DFT results

LuTeH (space group P6̄m2, no. 187) was studied in r2SCAN+D4, where its calculated band-gap energy equals 1.83 eV.
Within r2SCANh, Rb2SeCl4IBr (space group I4mm) (+2.4% biaxial strain in the (110) plane, other dimensions held) is found to have a calculated band-gap energy of 2.55 eV.
SbPS (space group P1, no. 1) was studied in RS-DDH, where its calculated band-gap energy equals 1.50 eV.
Within DFT (r2SCAN), Ta3Ru2In3 (space group P-62m) is found to have a calculated band-gap energy of 0.00 eV.
PbHgCs₂Cl₆ (space group Fm3̄m, no. 225) was studied in r2SCAN50, where its calculated band-gap energy equals 4.74 eV.
B-type Y₂O₃ (+0.75% uniaxial strain parallel to [100]) was studied in DD-RSH-CAM, where its calculated band-gap energy equals 7.07 eV. When unstrained Y2O3 (Ia-3) is measured, the optical gap is 5.61 eV (polycrystal, Tauc analysis of the UV absorption edge).
Within GAM, B₆PAs₃Sb₂ (space group P3m1, no. 156) is found to have a calculated band-gap energy of 0.76 eV.
Within r2SCAN+rVV10, NiZr₂Ge (space group P2₁/m, no. 11) is found to have a calculated band-gap energy of 0.00 eV.